First-principles data

At the HSE06+D3 level, Pt<sub>2</sub>IBr<sub>7</sub> (space group P1, triclinic) shows a mean atomic volume of 26.2 Å³/atom.
At the PBE level, L12 NbRh<sub>3</sub> shows a mean atomic volume of 14.7 Å³/atom. In experiments on it, the volume is 14.43 Å³/atom (diffraction).
At the r2SCAN level, Lu<sub>4</sub>PdGa<sub>12</sub> (space group Im-3m, cubic) shows a mean atomic volume of 17.8 Å³/atom.
According to r2SCAN, Cs2PdIrO4 (space group Amm2) has a mean atomic volume of 24.5 Å³/atom.